Simulation summary

crystal  space group  system  functional  result  measured
CaMgSr14  #123  V(Sr)[0] center (site 4 of 5), 32-atom simulation cell  HSE06  DOS within ~0.4 eV of E_F 1.065 states/eV per atom  -
D019 Fe3Ga  -  -  HSE06  DOS within ~0.4 eV of E_F 0.391 states/eV per atom; spin polarisation of the electronic states near the Fermi level -44.31 %; maximum local spin moment 2.865 μ_B  Fe3Ga (Fm-3m): ordered moment 1.7 μB (for Fe)
Mg3Zr2  #166  Hf(Zr) center, 1 out of 14  r²SCAN  DOS within ~0.4 eV of E_F 0.693 states/eV per atom  -
RhV7  #139  Mo(V) center (next to 1 Rh and 13 V), 1 out of 28  LDA  DOS within ~0.4 eV of E_F 0.970 states/eV per atom  -